{"formula": "intermetallic V2Sn", "sg": "I4/mmm", "case": "-2% biaxial strain in the (100) plane", "xc": "PET-OMat-S (machine-learned potential)", "energy relative to the unstrained cell [meV/atom]": 9.106, "mean in-plane stress, positive in tension [GPa]": -4.636}
{"formula": "Ba4RhAsBrCl", "sg": "P2/m", "case": "+2% uniaxial strain along [010], other dimensions held", "xc": "PBEsol0", "calculated smallest direct gap [eV]": 2.084}
{"formula": "Ba2HgO2Cl2", "sg": "C2/m", "case": "on the lattice of Sr2HgO2Cl2", "xc": "DFT-PBEsol", "remark": "without LO-TO splitting", "highest zone-center phonon [cm⁻¹]": 618}
{"formula": "lead chromium oxide Pb2CrO4", "sg": "I4/mmm", "xc": "DFT-PBEsol", "remark": "doubtful: the cell is unstable against strain in DFT", "elastic constant C11 [GPa]": 191.2, "elastic constant C12 [GPa]": 153.1, "elastic constant C13 [GPa]": 90.99, "elastic constant C33 [GPa]": 187.3, "elastic constant C44 [GPa]": -49.64}
{"formula": "intermetallic Ca2CuZn", "sg": "R3m", "xc": "HSE06+D3(BJ)", "lowest optical phonon at the zone centre (negative if imaginary) [cm⁻¹]": 107.1}
{"formula": "Mg2ZnCdSn2O8", "sg": "Imm2", "xc": "PBE0", "lowest optical phonon at the zone centre (negative if imaginary) [cm⁻¹]": 120.6}
{"formula": "SrLaAg2Ga2", "sg": "P-3m1", "case": "-1.2% uniaxial strain along [11-20]", "xc": "DFT-r2SCAN", "density [g/cm³]": 6.361, "mean distance to the nearest neighbour [Å]": 2.884, "shortest distance from Sr to its first shell of neighbours [Å]": 3.420}
{"formula": "intermetallic Sc3VRu4", "sg": "P4/mmm", "xc": "optB86b-vdW", "calculated band gap [eV]": 0.0}
{"formula": "LiSr2NSe", "sg": "P4/mmm", "xc": "DFT-HSE06", "remark": "doubtful: it includes the strain energy of another functional's geometry", "formation energy [eV per atom]": -1.2}
{"formula": "copper aluminum gallium sulfide Cu4AlGaS6", "sg": "Cm", "case": "+2.4% biaxial strain in the (001) plane", "xc": "DFT-r2SCAN", "remark": "without LO-TO splitting", "highest zone-center phonon [cm⁻¹]": 425}
{"formula": "intermetallic LaSc2Ga3", "sg": "P4/mmm", "case": "-0.8% biaxial strain in the (001) plane", "xc": "HISS", "calculated band gap [eV]": 0.0}
{"formula": "Hg2Zn3Se4Te", "sg": "R3m", "case": "at 2 GPa", "xc": "DFT-PBEsol", "remark": "without LO-TO splitting", "highest zone-center phonon [cm⁻¹]": 236}
{"formula": "InAl3N3As", "sg": "P3m1", "xc": "r2SCAN+D3(BJ)", "calculated band gap [eV]": 0.0}
{"formula": "sodium tin cadmium telluride Na2SnCd2Te4", "sg": "C2/m", "xc": "DFT-PBEsol", "bulk modulus [GPa]": 21}
{"formula": "Mg2SnSiO6", "sg": "C2/m", "xc": "rigid-ion Morse (force field)", "bulk modulus [GPa]": 169}
{"formula": "MgScAu2", "sg": "P4/mmm", "xc": "PET-MAD-S 1.6 (machine-learned potential)", "bulk modulus [GPa]": 81}
{"formula": "Ca6SnPbNF", "sg": "F-43m", "xc": "DFT (LDA)", "formation energy [eV per atom]": -1.6}
{"formula": "Sn2CGe", "sg": "P3m1", "xc": "PET-MAD-S 1.6 (machine-learned potential)", "shear modulus (Hill average) [GPa]": 37.43, "Young's modulus (Hill average) [GPa]": 95.72, "elastic constant C11 [GPa]": 120.2, "elastic constant C12 [GPa]": 41.90, "elastic constant C13 [GPa]": 41.55, "elastic constant C33 [GPa]": 163.5}
{"formula": "strontium platinum germanide Sr2PtGe", "sg": "Amm2", "xc": "rSCAN", "density of states within about 0.2 eV of the Fermi level [states/eV per atom]": 0.528, "mean Fermi velocity [10⁵ m/s]": 3.721}
{"formula": "Cd3MgS2Se2", "sg": "P3m1", "xc": "DFT-PBEsol", "hole mass (harmonic mean over directions) [m_e]": 0.349, "shear modulus (Hill average) [GPa]": 15.75, "Young's modulus (Hill average) [GPa]": 43.12, "elastic constant C11 [GPa]": 77.54, "elastic constant C12 [GPa]": 46.67}
{"formula": "lanthanum yttrium oxide La2YO3", "sg": "P-3m1", "case": "-2.4% biaxial strain in the (0001) plane", "xc": "DFT-HSE06", "volume [Å³ per atom]": 15}
{"formula": "Rb2AuBi", "sg": "Cmcm", "case": "on the lattice of Rb2AgBi", "xc": "DFT-HSE06", "remark": "without LO-TO splitting", "highest zone-center phonon [cm⁻¹]": 144}
{"formula": "mercury cadmium zinc oxide Hg2CdZnO4", "sg": "I-42m", "xc": "DFT-r2SCAN", "lowest optical phonon at the zone centre (negative if imaginary) [cm⁻¹]": 28.65}
{"formula": "zinc zirconium fluoride ZnZrF6", "sg": "R-3", "case": "+0.8% uniaxial strain along [0001]", "xc": "DFT-r2SCAN", "lowest optical phonon at the zone centre (negative if imaginary) [cm⁻¹]": 14.77, "mean electronic relative permittivity": 2.116, "long-wavelength refractive index (mean over directions)": 1.455, "birefringence (extraordinary less ordinary index)": 0.006}
{"formula": "intermetallic Ta2PtPd", "sg": "Cmmm", "xc": "DFT-r2SCAN", "remark": "without LO-TO splitting", "highest zone-center phonon [cm⁻¹]": 204}
{"formula": "rubidium lithium fluoride RbLi2F3", "sg": "I4/mmm", "xc": "PET-MAD-S 1.6 (machine-learned potential)", "bulk modulus [GPa]": 51}
{"formula": "magnesium zinc oxide Mg3ZnO", "sg": "Pm-3m", "xc": "DFT-HSE06", "volume [Å³ per atom]": 15}
{"formula": "SnPbSi2O8", "sg": "P2/m", "xc": "DFT-PBEsol", "formation energy [eV per atom]": -1.9}
{"formula": "Sc2AsTe", "sg": "P63/mmc", "xc": "DFT-HSE06", "calculated band gap [eV]": 0.0}
{"formula": "intermetallic Mg2Sc2Rh3", "sg": "R-3m", "xc": "HSE12", "calculated band gap [eV]": 0.0}
{"formula": "alpha-PbO2", "case": "-1% uniaxial strain along [100]", "observed": "PbO2 (Pbcn): a = 4.947, b = 5.951, c = 5.497 Å (diffraction, on the paper's own axes); unstrained PbO2 (α, Pbcn): density = 9.67 g/cm³", "xc": "DFT-r2SCAN", "lattice constant a [Å]": 4.995, "lattice constant b [Å]": 5.980, "lattice constant c [Å]": 5.502, "density [g/cm³]": 9.668, "mean distance to the nearest neighbour [Å]": 2.136, "shortest distance from O to its first shell of neighbours [Å]": 2.136}
{"formula": "Rb2Sb2STe3", "sg": "P1", "xc": "DFT-PBEsol", "bulk modulus [GPa]": 12}